Calculated properties

CrW5O18 in P21 | HSE06 | theoretical least direct gap: 1.16 eV
ScGaS3 in Pnma | HSE06 | theoretical least direct gap: 3.09 eV
Ba5Ta2O10 in C2, #5 | HSE06 | theoretical least direct gap: 4.28 eV | theoretical band gap with spin-orbit coupling: 4.18 eV
Li2CuAlP2 in P-4m2, #115 | HSE06 | theoretical least direct gap: 1.81 eV | density: 3.08 g/cm³ | energy above competing phases: 29 meV/atom
TlI-type tin monosulfide | HSE06 | theoretical least direct gap: 1.02 eV | theoretical band gap with spin-orbit coupling: 0.61 eV [lab value: SnS (orthorhombic puckered-layer (Pmcn), Pnma): smallest direct gap = 1.28 eV (300 K, polarized reflection/transmission); SnS (phase not stated): band gap = 1.1 eV (indirect, bulk)]
B25C6N25 in Cm, #8 | HSE06 | theoretical least direct gap: 2.77 eV | density: 1.88 g/cm³ | energy above competing phases: 38 meV/atom
CsKBaO2 in P212121, #19 | HSE06+D3 | theoretical least direct gap: 2.89 eV | theoretical band gap with spin-orbit coupling: 2.88 eV | density: 4.64 g/cm³ | energy above competing phases: 43 meV/atom
CsLiHfTe3 in Cmcm, #63 | HSE06 | theoretical least direct gap: 0.93 eV | theoretical band gap with spin-orbit coupling: 0.67 eV
BaLaBiBeS5 in P212121 | HSE06 | theoretical least direct gap: 2.91 eV | theoretical band gap with spin-orbit coupling: 2.56 eV
Lu4Sn3O12 in P-1, #2 | HSE06 | theoretical least direct gap: 4.40 eV
PmI3 in P63/mmc | HSE06 (remark: 4f levels left out) | theoretical least direct gap: 2.68 eV | theoretical band gap with spin-orbit coupling: 2.61 eV
RuBe2H6 in R-3, #148 | r2SCANh | theoretical least direct gap: 4.63 eV | theoretical band gap with spin-orbit coupling: 4.27 eV | density: 3.00 g/cm³ | energy above competing phases: 14 meV/atom
RbLiHfS3 in Cmcm, #63 | HSE06 | theoretical least direct gap: 2.67 eV
K2PdAs2 in Cmcm, #63 | r2SCAN+rVV10 | theoretical least direct gap: 1.52 eV
BaLaCuO2(BO3) in P4bm, #100 | HSE06 | theoretical least direct gap: 3.54 eV
SrLaInS4 in Pnma, #62 | HSE06 | theoretical least direct gap: 2.61 eV | theoretical band gap with spin-orbit coupling: 2.56 eV
yttrium carbodiimide (Y2(CN2)3) in R-3c, #167 | HSE06 | theoretical least direct gap: 5.32 eV
CrSn2O4(PO4)2 in P-1, #2 | HSE06 | theoretical least direct gap: 3.61 eV | theoretical band gap with spin-orbit coupling: 3.61 eV
AlN in F-43m | HSE06 | theoretical least direct gap: 5.56 eV [lab value: AlN (F-43m): smallest direct gap = 5.93 eV (film, spectroscopic ellipsometry)]
Os2TaAl in Fm-3m | HSE06 | theoretical least direct gap: 0.93 eV | theoretical band gap with spin-orbit coupling: 0.19 eV
Bi2Sn4SiO13 in C2/c, #15 | HSE06 | theoretical least direct gap: 3.10 eV | theoretical band gap with spin-orbit coupling: 2.73 eV
GeAsSe in Pnna, #52 | HSE06+D3 | theoretical least direct gap: 2.06 eV | theoretical band gap with spin-orbit coupling: 1.95 eV | density: 5.22 g/cm³ | energy above competing phases: -6 meV/atom [lab value: density = 5.03 g/cm³ (X-ray density, X-ray diffraction)]
NaLi2In4Rh5F30 in P-3, #147 | HSE06 | theoretical least direct gap: 3.31 eV
Ca2AlTaO6 in P21/c, #14 | HSE06 | theoretical least direct gap: 5.96 eV | theoretical band gap with spin-orbit coupling: 5.80 eV